Computed values

[RPA@r2SCAN] cubic SrSiO3 (Pm-3m): ΔEf = -3.06 eV/atom [measured: SrSiO3 (C2/c): formation enthalpy = -1633 kJ/mol, or -3.386 eV/atom (298 K, Kubaschewski's thermochemical tables)]
[TM] Mo3IrAgAl3 (P3m1): cell volume per atom = 16.3 Å^3/atom
[DFT (PBEsol)] ZrPtAl (P63/mmc): elastic stiffness c33 = 172.0 GPa, elastic stiffness c44 = 38.76 GPa, VRH Poisson's ratio = 0.344, polycrystalline longitudinal elastic wave velocity vl = 4.738 km/s, transverse acoustic velocity vT in polycrystalline form = 2.312 km/s, Debye characteristic temperature from elastic data = 301.7 K
[DFT (PBEsol)] rhombohedral Zn4SSeTe2 (R3m): elastic stiffness c13 = 34.66 GPa, elastic stiffness c33 = 109.5 GPa, elastic stiffness c44 = 23.03 GPa, VRH Poisson's ratio = 0.301, polycrystalline longitudinal elastic wave velocity vl = 4.171 km/s, transverse acoustic velocity vT in polycrystalline form = 2.224 km/s
[DFT-LDA] BaCaSi4 (C2221): average DOS within approximately ±0.4 eV of the Fermi level = 0.250 states/eV per atom
[HSE06 hybrid DFT] orthorhombic hafnium titanium nitride (HfTi2N2) (Immm), at 5 GPa: computed VBM–CBM gap = 0.00 eV
[HSE12] monoclinic Zn2Be2TeSe3 (Pm), +1% biaxial strain in the (100) plane: cell volume per atom = 21.6 Å^3/atom
[DFT (PBEsol)] AgCuZnGeS4 (I-4): harmonic average of the effective mass of holes over crystal directions = 0.205 m_0, modulus of rigidity (Hill average) = 27.51 GPa, Young's modulus (Voigt–Reuss–Hill average) = 73.84 GPa, elastic stiffness c11 = 99.65 GPa, elastic stiffness c12 = 65.74 GPa
[DFT-LDA] orthorhombic zirconium titanium telluride (Zr3Ti3Te4) (Amm2), +1% uniaxial strain along [100] (remark: doubtful): average DOS within approximately ±0.2 eV of the Fermi level = 0.682 states/eV per atom
[DFT-LDA] MoSi2-type PdTi2, +1.5% biaxial strain in the (110) plane: lowest optical-branch frequency at the BZ center (negative for an imaginary mode) = 146.4 cm-1
[PET-OMAD-S (machine-learned potential)] cubic Mg4ZnCd3Al4 intermetallic (P-43m): lowest optical-branch frequency at the BZ center (negative for an imaginary mode) = 66.34 cm-1
[DD-r2SCANH] hexagonal BaHSBr (P63mc), on the lattice of BaHSI: computed direct band gap = 6.554 eV
[AM05] rhombohedral Au2Ni3Sn2 intermetallic (R-3m): computed VBM–CBM gap = 0.00 eV
[r2SCAN meta-GGA] tetragonal Pd4Cu intermetallic (I4/mmm): lowest optical-branch frequency at the BZ center (negative for an imaginary mode) = 84.16 cm-1
[DFT-LDA] monoclinic Pb5Se4Te (C2/m), +1.5% uniaxial strain along [001] (remark: doubtful: the gap is so narrow that the bands may be crossed or inverted): computed direct band gap = 0.149 eV
[HISS] cubic tin sulfide (SnS2) (Fd-3m), +1.8% shear strain between [001] and [110]: computed VBM–CBM gap = 2.35 eV [measured: unstrained SnS2 (hexagonal, P-3m1): band gap = 2.3 eV]
[EAM (force field)] cubic TiPtCu4 intermetallic (F-43m): lowest optical-branch frequency at the BZ center (negative for an imaginary mode) = 51.52 cm-1
[DFT (PBEsol)] Y8Si5C (I-4) (remark: without LO-TO splitting): maximum zone-center phonon frequency (no LO-TO splitting) = 355 cm-1
[HSE06 hybrid DFT] tetragonal AgPdSn2 intermetallic (P4/mmm), on the lattice of AgInSn2: average DOS within approximately ±0.2 eV of the Fermi level = 0.383 states/eV per atom, average Fermi velocity = 7.116 10⁵ m/s
[DFT-LDA] tetragonal lithium copper scandium sulfide (LiCuSc2S4) (I-42m): electron effective mass m* = 1.19 m_0
[MS-PBEl] tetragonal SiS2 (I-42d), +1.6% biaxial strain in the (001) plane: computed direct band gap = 3.986 eV
[r2SCAN meta-GGA] monoclinic cadmium tin oxide (Cd2Sn3O8) (C2/m), at 3 GPa (remark: without LO-TO splitting): maximum zone-center phonon frequency (no LO-TO splitting) = 662 cm-1
[HSE06 hybrid DFT] tetragonal indium aluminum antimonide (InAl3Sb4) (I-42m), -2% biaxial strain in the (100) plane: computed direct band gap = 1.654 eV
[DFT-LDA] orthorhombic cesium platinum telluride (Cs2Pt3Te4) (Fmmm): cell volume per atom = 31.3 Å^3/atom